{"compound": "NpCm2Si2", "space_group": "P4/mbm", "method": "r²SCAN", "atomic volume [Å³/atom]": 24.4}
{"compound": "Li3TlSnSe4", "space_group": "P-43m", "method": "r²SCAN", "atomic volume [Å³/atom]": 29.7}
{"compound": "Hg3AsSeBr", "space_group": "P3", "method": "r2SCAN+rVV10", "atomic volume [Å³/atom]": 29.4}
{"compound": "Pt2Na3RbC4", "space_group": "C2", "method": "r2SCAN+rVV10", "atomic volume [Å³/atom]": 20.9}
{"compound": "IrSc2", "space_group": "Fddd", "method": "GGA-PBE", "atomic volume [Å³/atom]": 20.3}
{"compound": "LuB3O6", "space_group": "P2_1", "method": "GGA-PBE", "atomic volume [Å³/atom]": 8.7}
{"compound": "Ni3Ta4Ti2", "space_group": "I4/mcm", "method": "r²SCAN", "atomic volume [Å³/atom]": 15.2}
{"compound": "TcCrLa2O8", "space_group": "P-1", "method": "PBE+U", "atomic volume [Å³/atom]": 13.5}
{"compound": "CoCuYBaO5", "space_group": "P4mm", "method": "r²SCAN", "atomic volume [Å³/atom]": 12.6}
{"compound": "ferric molybdate", "space_group": "Imm2", "method": "r2SCAN+U", "atomic volume [Å³/atom]": 25.0}
{"compound": "antifluorite potassium hexachloropalladate(IV)", "method": "HSEsol", "atomic volume [Å³/atom]": 25.3, "experimental value": "volume 24.86 Å³/atom (diffraction)"}
{"compound": "TlCdO2Cl", "space_group": "P21/m", "method": "HSE", "atomic volume [Å³/atom]": 20.8}